Computed values

- InGa2P3 in Cmc21, -2.4% biaxial strain in the (100) plane: DSH calculated smallest direct gap 2.019 eV
- In2Al2P3As in P-4m2: WC calculated smallest direct gap 1.045 eV
- Ga₃NO₃ in No. 166, cell parameters taken from Al₃NO₃: HSE06 calculated smallest direct gap 4.362 eV
- gallium aluminum nitride Ga₂AlN₃ in No. 156, -1.5% uniaxial strain parallel to [0001]: PBEsol calculated smallest direct gap 2.397 eV [expt.: Ga2AlN3 (alloy, P63mc): band gap = 4.09 eV (film, photoluminescence peak)]
- SiSe2 in I-42d: DD-RSH-CAM calculated smallest direct gap 3.823 eV
- indium gallium aluminum arsenide InGa₂AlAs₄ in No. 82: DD-RSH-CAM calculated smallest direct gap 1.440 eV
- InGa4AlAs6 in P3m1: B3LYP calculated smallest direct gap 1.293 eV
- Au2Ga2SSe3 in C2: WC calculated smallest direct gap 0.375 eV